Simulation summary

crystal & functional & average volume per atom [Å³/atom] & experiment \\
\hline
hcp K & PET-OMat-S (machine-learned potential) & 73.5 & K (Im-3m): volume 71.77 Å³/atom (66 K, diffraction) \\